Simulation summary

Within r²SCANh, Tb3ONSe2 (space group No. 12) (remark: 4f levels left out) is found to have a theoretical least direct gap of 3.03 eV. LaMg3N3 (space group No. 176) was studied in HSE06, where its theoretical least direct gap equals 2.08 eV. Ba2OTe (space group No. 129) was studied in HSE06, where its theoretical least direct gap equals 2.64 eV. Experimentally, it has an optical gap of 2.93 eV (for light polarised perpendicular to c, at an unstated temperature, by optical absorption, on a thin flake of a single crystal). Within HSE06, TiBr3 (space group No. 148) is found to have a theoretical least direct gap of 2.58 eV. Within HSE06, Ca2CuZn2P3 (space group No. 194) is found to have a theoretical least direct gap of 1.24 eV, a density of 4.01 g/cm³ and an energy above competing phases of -1 meV/atom. KCrF3 (space group I4/mcm) was studied in r²SCAN+U+rVV10, where its theoretical least direct gap equals 1.93 eV. Within HSE06, ZnCN2 (space group P3121) is found to have a theoretical least direct gap of 5.27 eV. RbFeCrSe2 (space group No. 119) was studied in HSE06, where its theoretical least direct gap equals 1.19 eV. Th2ZrO6 (space group No. 42) was studied in HSE06, where its theoretical least direct gap equals 5.22 eV and its density equals 8.95 g/cm³. Within HSE06, Rb4Ge9 (space group No. 107) is found to have a theoretical least direct gap of 2.26 eV. Within HSE06, Si2Te3 (space group P-31m) is found to have a theoretical least direct gap of 2.19 eV. In the lab, Si2Te3 (hexagonal, P-31c) shows a band gap of 1.89 eV. LaInS2 (space group No. 166) was studied in HSE06, where its theoretical least direct gap equals 2.56 eV.